{"formula": "rutile niobium dioxide", "sg": "P4₂/mnm, tetragonal", "xc": "GGA-PBEsol", "atomic volume [Å³ per atom]": 11.6, "measured": "NbO2 (I41/a): volume 11.69 Å³/atom (diffraction)"}
{"formula": "AlB2-type ZrB2", "sg": "P6/mmm", "xc": "BLYP", "average DOS within approximately ±0.2 eV of the Fermi level [states/eV per atom]": 0.099}
{"formula": "gamma′-Ni₃Ti", "xc": "SevenNet-0 (machine-learned potential)", "formation energy [eV/atom]": -0.48, "measured": "Ni3Ti (P63/mmc): formation enthalpy -140.16 kJ/mol (298 K)"}
{"formula": "HfO₆PbTi₂", "sg": "P4/mmm, tetragonal", "xc": "optB88-vdW", "remark": "doubtful: it includes the strain energy of another functional's geometry", "formation energy [eV/atom]": -2.79}
{"formula": "ordered ZnSn₀.₅Si₀.₅O₃", "sg": "R3, rhombohedral", "xc": "GGA-PBEsol", "density ρ [g/cm^3]": 6.102, "average nearest-neighbor distance [Å]": 1.874, "lattice parameter along the a axis [Å]": 5.074, "lattice parameter c [Å]": 13.68, "mean bond length between the Sn site and its 6 nearest neighbours [Å]": 2.065}
{"formula": "AuSn₂", "sg": "Fm3̄m, cubic", "xc": "GGA-PBEsol", "atomic volume [Å³ per atom]": 24.8, "measured": "AuSn2 (Pbca): volume 23.72 Å³/atom (diffraction)"}
{"formula": "ordered Cd₀.₅Zn₀.₅S₀.₇₅Se₀.₂₅", "sg": "P3m1, trigonal", "xc": "SevenNet-l3i5 (machine-learned potential)", "formation energy [eV/atom]": -0.67}
{"formula": "ReSiTi", "sg": "P6̄2m, hexagonal", "case": "+3% strain along [0001], no Poisson relaxation", "xc": "LDA", "average DOS within approximately ±0.2 eV of the Fermi level [states/eV per atom]": 0.274}
{"formula": "LaNaO₆Zr₂", "sg": "P4/mmm, tetragonal", "xc": "LAK", "atomic volume [Å³ per atom]": 14.2}
{"formula": "LiMn₂O₃", "sg": "C2/c, monoclinic", "xc": "MACE-MPA-0 (machine-learned potential)", "remark": "not the ground state", "atomic volume [Å³ per atom]": 10.5}
{"formula": "ZnInGaTe4", "sg": "C2", "case": "+3% biaxial strain in the (001) plane, other dimensions held", "xc": "GGA-PBEsol", "remark": "doubtful: it relaxed to a cell whose proportions differ from the given one's by over 8%", "calculated min. direct gap [eV]": 0.719}
{"formula": "SrPbZr2O6", "sg": "I-42m", "xc": "HSEsol", "calculated min. direct gap [eV]": 4.486}
{"formula": "cuprous oxide", "sg": "Pn3̄m, cubic", "case": "(001) in-plane biaxial strain of +4.5%, no out-of-plane cell relaxation", "xc": "PET-OMAD-S+D3(BJ) (machine-learned potential)", "minimum optical phonon frequency ω_min at the Γ point (imaginary modes negative) [cm^-1]": 18.56}
{"formula": "rock-salt niobium carbide", "case": "+0.75% equibiaxial strain in (001)", "xc": "GGA-PBE", "atomic volume [Å³ per atom]": 11.3, "measured": "unstrained NbC (Fm-3m): volume 11.16 Å³/atom (diffraction)"}
{"formula": "delafossite copper indium oxide", "sg": "R3̄m, rhombohedral", "xc": "r²SCAN", "atomic volume [Å³ per atom]": 13.8, "measured": "volume 13.60 Å³/atom (diffraction)"}
{"formula": "Li4TiO4", "sg": "Cmcm", "case": "+4.5% shear strain between [001] and [010]", "xc": "HSE", "calculated min. direct gap [eV]": 6.490}